First-principles data

AlSi₂C₂N (Cmc2₁) by r2SCAN+rVV10 -> V/N 10.4 Å^3/atom
Ba₄Fe₆O₁₂Te (I4̄3m) by r2SCAN+U+rVV10 -> V/N 21.2 Å^3/atom
Mn6AlSi (P4/mmm) by r2SCAN -> V/N 12.7 Å^3/atom
MgAuGa (F4̄3m) by r2SCAN -> V/N 19.8 Å^3/atom; vs measured: MgAuGa (P-62m): volume 17.62 Å³/atom (296 K, diffraction)
InAlP₂ (Pmn2₁) by r2SCAN -> V/N 23.0 Å^3/atom
Cs₂CuBi (Cmcm) by r2SCAN -> V/N 42.6 Å^3/atom
BaSr2O3 (Immm) by r2SCAN -> V/N 18.5 Å^3/atom
FrLaF₄ (Pnma) by r2SCAN -> V/N 18.7 Å^3/atom
As₂S₁₁ (P1) by r2SCAN+D4 -> V/N 26.1 Å^3/atom
ThRu₃ (P6₃/mmc) by r2SCAN -> V/N 17.1 Å^3/atom
CeNi₂Zn₃ (P6/mmm) by r2SCAN -> V/N 15.6 Å^3/atom
ZnBe₂Te₃ (Cc) by r2SCANh -> V/N 24.4 Å^3/atom